Simulation summary

Formula, Symmetry, System, experimental value, Functional, Volume per atom [Å³ per atom]
GaV2C MAX phase, -, +1% uniaxial strain along [1-100], -, r²SCAN, 11.8
AgF2, Immm, +4.5% biaxial strain in the (010) plane, unstrained AgF2 (Pbca): volume 13.59 Å³/atom (diffraction), vdW-DF-cx, 14.3